Simulation summary

We ran MS2 on Si4C3Ge (space group Pmm2) and found that its DOS near E_F (about ±0.2 eV) is 0.108 states/eV per atom.
When CrMgO2 (space group R-3m) is calculated with GGA-PBEsol (remark: not the ground state), the density ρ is 4.979 g/cm³, the avg. NN distance r_NN is 2.077 Å, the cell parameter a is 2.927 Å, the lattice parameter c is 14.61 Å and the average distance from the Cr site to its 6 nearest neighbors is 2.095 Å.
When Mn2SrBaO6 (space group P-6m2) (+2.4% [1-100] uniaxial strain, lateral dimensions fixed) is calculated with GGA-PBE (remark: not the ground state; doubtful: the gap is so narrow that the bands may be inverted), the hole eff. mass (directional harmonic avg.) is 3.131 mₑ.
When cubic Si3N4 is calculated with r²SCAN, the mean atomic volume is 8.2 Å3/atom. When Si3N4 (P63/m) is measured, the volume is 10.40 Å³/atom (295 K, diffraction).
When Li6AsPO8 (space group P23) is calculated with GGA-PBEsol, the effective mass of electrons is 0.62 mₑ.
We ran GGA-PBE on SnTiPb2O6 (space group P4/mmm) and found that its effective mass of electrons is 0.76 mₑ.
We ran HSE on a sheet of BaSnO2 (remark: doubtful) and found that its EA is 3.04 eV.
When a nanosheet of SnPbGeTe4 (in-plane ε_xx = ε_yy = -0.8%) is calculated with GGA-PBEsol, the avg. NN distance r_NN is 2.931 Å, the out-of-plane distance between the outermost atoms is 11.17 Å, the d_min(Ge–first shell) is 2.847 Å and the longest Ge–neighbour distance in the first coordination sphere is 3.021 Å.
We ran GGA-PBEsol on WSiC2 (space group P3m1) (+1.5% shear strain between [11-20] and [1-100]) and found that its calculated electronic band gap is 0.00 eV.
When orthorhombic NiGe (-3.6% isotropic strain within the (001) plane) is calculated with GGA-PBEsol, the cell parameter a is 5.107 Å, the b is 3.335 Å, the lattice parameter c is 6.005 Å, the density ρ is 8.529 g/cm³, the avg. NN distance r_NN is 2.306 Å and the d_min(Ni–first shell) is 2.306 Å. Experimentally, NiGe (Pnma) has a = 5.4, b = 3.45, c = 5.85 Å (powder, X-ray diffraction, on the paper's own axes).
We ran r2SCAN+rVV10 on SnMgSe2 (space group P4/nmm) and found that its calculated electronic band gap is 0.49 eV.
We ran GGA-PBEsol on fcc Co and found that its K_0 is 237 GPa. When it is measured, the bulk modulus is 182 GPa (300 K).
We ran GGA-PBEsol on AgMo (space group Cmmm) (+2.4% (010) biaxial strain, out-of-plane dimension fixed) and found that its DOS near E_F (about ±0.2 eV) is 0.725 states/eV per atom, its average Fermi velocity is 5.335 10⁵ m/s, its E_strain is 20.06 meV/atom and its direction-averaged in-plane stress σ_ip (positive for tension) is 8.319 GPa.
We ran GGA-PBEsol on Tc2Sr3O8 (space group R-3m) (in the Sr3Mn2O8 lattice) and found that its calculated electronic band gap is 0.00 eV.
We ran RPBE on ordered Sn0.25Si0.25Ge0.5 (space group P-4m2) and found that its DOS near E_F (about ±0.2 eV) is 0.021 states/eV per atom.
We ran HSE06@PBE on a sheet of Ga2SeS and found that its calculated direct gap E_g,dir is 3.295 eV.